Simulation summary

Within MACE-MPA-0 (machine-learned potential), La2Au4AgPb in R-3m (remark: without LO-TO splitting) is found to have a highest phonon wavenumber at q = 0 (without LO–TO splitting) of 104 cm-1.
Within Tersoff (force field), GeSi3 in C2 ((001) plane strained biaxially by -4.5%, remaining dimensions unchanged) (remark: without LO-TO splitting) is found to have a highest phonon wavenumber at q = 0 (without LO–TO splitting) of 636 cm-1. Experiment gives Si0.75Ge0.25 (diamond-type random alloy, Fd-3m) a highest zone-centre phonon of 502 cm⁻¹ (film, 300 K, Raman scattering).
Within PET-MAD-S 1.6 (machine-learned potential), Ti4C3N in Pm-3m (remark: without LO-TO splitting) is found to have a highest phonon wavenumber at q = 0 (without LO–TO splitting) of 594 cm-1.
Within PET-MAD-S 1.6 (machine-learned potential), AgGaSeTe in P3m1 (remark: without LO-TO splitting) is found to have a highest phonon wavenumber at q = 0 (without LO–TO splitting) of 277 cm-1.
SrNbSbS6 in P312 was studied in DFT (LDA) (remark: without LO-TO splitting), where its highest phonon wavenumber at q = 0 (without LO–TO splitting) equals 368 cm-1.
Cd2SSe in R3m (biaxially strained by +1.5% in the (0001) plane) was studied in SevenNet-0+D3(BJ) (machine-learned potential) (remark: without LO-TO splitting), where its highest phonon wavenumber at q = 0 (without LO–TO splitting) equals 247 cm-1.
Co3Au5 in P4mm was studied in PET-OMat-S (machine-learned potential) (remark: without LO-TO splitting), where its highest phonon wavenumber at q = 0 (without LO–TO splitting) equals 233 cm-1.
Within PET-OMat-S (machine-learned potential), Mg4Bi2BrCl in P2/m (remark: doubtful: the cells may differ in a second way, such as a distortion that only some of them made, so their differences needn't come from the stated change; without LO-TO splitting) is found to have a highest phonon wavenumber at q = 0 (without LO–TO splitting) of 306 cm-1.
Within DFT-PBEsol, a nanosheet of VO2 (lattice parameters set to NbO2 values) (remark: without LO-TO splitting) is found to have a highest phonon wavenumber at q = 0 (without LO–TO splitting) of 707 cm-1.
PdSiAs in F-43m was studied in MACE-MPA-0 (machine-learned potential) (remark: without LO-TO splitting), where its highest phonon wavenumber at q = 0 (without LO–TO splitting) equals 177 cm-1.
CuAu-ordered InGaP2 was studied in DFT-PBEsol (remark: without LO-TO splitting), where its highest phonon wavenumber at q = 0 (without LO–TO splitting) equals 337 cm-1. In the lab, InGaP2 (alloy, F-43m) shows a highest zone-centre phonon of 372 cm⁻¹ (infrared transmission).
Within MACE-MPA-0 (machine-learned potential), cubic perovskite YAlO3 (remark: without LO-TO splitting) is found to have a highest phonon wavenumber at q = 0 (without LO–TO splitting) of 745 cm-1.
vacancy-ordered double perovskite K2PtBr6 in Fm-3m (biaxially strained by +3% in the (001) plane) was studied in DFT (LDA) (remark: without LO-TO splitting), where its highest phonon wavenumber at q = 0 (without LO–TO splitting) equals 248 cm-1. When unstrained K2PtBr6 (cubic, Fm-3m) is measured, the highest zone-centre phonon is 251 cm⁻¹ (powder, infrared and INS).
Within DFT-PBE, HgMnS2 in P3m1 (remark: not the ground state; without LO-TO splitting) is found to have a highest phonon wavenumber at q = 0 (without LO–TO splitting) of 282 cm-1.
HfTe2 in P-3m1 (+2.4% uniaxial strain along [0001]) was studied in rev-vdW-DF2 (remark: without LO-TO splitting), where its highest phonon wavenumber at q = 0 (without LO–TO splitting) equals 173 cm-1.
Within r²SCAN+D3(BJ)-ATM, TiSiO4 in F-43m (remark: without LO-TO splitting) is found to have a highest phonon wavenumber at q = 0 (without LO–TO splitting) of 1099 cm-1.
Within DFT-PBEsol, YAg in Cmcm (remark: without LO-TO splitting) is found to have a highest phonon wavenumber at q = 0 (without LO–TO splitting) of 162 cm-1.
MnFeCo2 in Cmm2 was studied in MEAM (force field) (remark: without LO-TO splitting), where its highest phonon wavenumber at q = 0 (without LO–TO splitting) equals 297 cm-1.
Co3PtSi4 in R3 was studied in MACE-MPA-0 (machine-learned potential) (remark: without LO-TO splitting), where its highest phonon wavenumber at q = 0 (without LO–TO splitting) equals 377 cm-1.
Within DFT-PBEsol, 4H-SiC (sheared by +1.2% between the [11-20] and [1-100] axes) (remark: without LO-TO splitting) is found to have a highest phonon wavenumber at q = 0 (without LO–TO splitting) of 906 cm-1. Experiment gives unstrained SiC (3C (zinc blende), F-43m) a highest zone-centre phonon of 797.5 cm⁻¹ (292 K, FTIR reflectance).
HfSSe in P3m1 (+4.5% uniaxial strain along [0001]) was studied in optB88-vdW (remark: without LO-TO splitting), where its highest phonon wavenumber at q = 0 (without LO–TO splitting) equals 292 cm-1.
B2 ZrRu in Pm-3m was studied in DFT (r2SCAN) (remark: without LO-TO splitting), where its highest phonon wavenumber at q = 0 (without LO–TO splitting) equals 187 cm-1.
Within MACE-MPA-0 (machine-learned potential), TlKPb2I6 in P4/mmm (lattice parameters set to CsKPb2I6 values) (remark: without LO-TO splitting) is found to have a highest phonon wavenumber at q = 0 (without LO–TO splitting) of 124 cm-1.
CdHg4S5 in R3m was studied in Stillinger-Weber (force field) (remark: without LO-TO splitting), where its highest phonon wavenumber at q = 0 (without LO–TO splitting) equals 368 cm-1.